Simulation summary

compound; space group; case; functional; remark; top optical phonon [cm⁻¹]; expt.
ordered Sn₀.₁Ge₀.₃Si₀.₆; Imm2; -; PBEsol; without LO-TO splitting; 472; -
HfV2WN4; Pmm2; -; PBEsol; without LO-TO splitting; 739; -
Na2CaSnSTe3; Cm; -; r²SCAN; without LO-TO splitting; 315; -
C2 Mo1 Ti1; R3m; -; PBEsol; without LO-TO splitting; 738; -
BeMgSn2As4; I-42m; -; rVV10; without LO-TO splitting; 465; -
Au1 Nb6 Ta1; Pm3̄; -; PBEsol; without LO-TO splitting; 258; -
As1 Ca1 K1; P4/nmm; -; PBEsol; without LO-TO splitting; 228; -
Nb5 Ru1; Cmmm; -; PET-OMat-S (machine-learned potential); without LO-TO splitting; 247; -
InAl4P3As2; I-4m2; -; PBEsol; without LO-TO splitting; 439; -
Al2ZrN2; R-3m; on the lattice of Sc2ZrN2; rVV10; without LO-TO splitting; 369; -
As1 In3 S4 Zn1; P1; -; PET-OMAD-S (machine-learned potential); without LO-TO splitting; 314; -
β-HgS; F-43m; +3% biaxial strain in the (001) plane, other dimensions held; LDA+SOC; without LO-TO splitting; 159; HgS (F-43m): highest zone-centre phonon = 177 cm⁻¹ (film, optical spectra)
Pd4Se; P-421c; +1.2% uniaxial strain along [001]; PBEsol; without LO-TO splitting; 230; -
B20 cobalt monogermanide; -; -; r²SCAN; without LO-TO splitting; 297; -
Bi1 Br6 Cs1 Na2; R3; -2.4% equibiaxial strain in (0001); r²SCAN; without LO-TO splitting; 177; -
Ca1 Ni1 Ru1 Si2; I4̄m2; -; MACE-MPA-0 (machine-learned potential); without LO-TO splitting; 326; -
As1 Ga1 In1 N1; Pmn2₁; -2% equibiaxial strain in (001); r²SCAN; without LO-TO splitting; 583; -
B2 CoGa; -; -; r²SCAN; without LO-TO splitting; 244; -
Ti2NbV2Fe; C2/m; -; r²SCAN; without LO-TO splitting; 379; -
Ge1 I4 In2; C2/m; at the lattice parameters of In₂SnI₄; PBEsol; without LO-TO splitting; 129; -
N2 Pb1 Sr1; I4̄2d; -; PET-OMat-S+D3(BJ) (machine-learned potential); without LO-TO splitting; 522; -
Ba1 Ca1 Mo4 O8; Amm2; uniaxial strain ∥ [001]: +3.6%; r²SCAN; without LO-TO splitting; 606; -
Al1 Cu1 Zr2; I4/mmm; -; PBEsol; without LO-TO splitting; 338; -
In4NAs3; Amm2; -; r²SCAN; without LO-TO splitting; 439; -
Rb1 Se4 Te1 Tl1; Cm; at the lattice parameters of KTlTeSe₄; r²SCAN; without LO-TO splitting; 258; -
LiSrP; P-6m2; -2.4% biaxial strain in the (11-20) plane; AM05; without LO-TO splitting; 471; -
Hf1 La2 Mg1 O6; C2/m; -; r²SCAN; without LO-TO splitting; 715; -
Ba1 Ca1 Ni1; P2₁/m; -; SevenNet-0 (machine-learned potential); "doubtful: it relaxed to a cell whose proportions differ from the given one's by over 8%; without LO-TO splitting"; 179; -
Ba1 In1 Sr1; F4̄3m; -; HSE06; without LO-TO splitting; 91; -
Mo2Sn3Si; Fmm2; -; r²SCAN; without LO-TO splitting; 248; -
chalcopyrite MgSiAs2; I-42d; -; r²SCAN; without LO-TO splitting; 393; -
CrB-type YGe; -; -; LDA; without LO-TO splitting; 215; -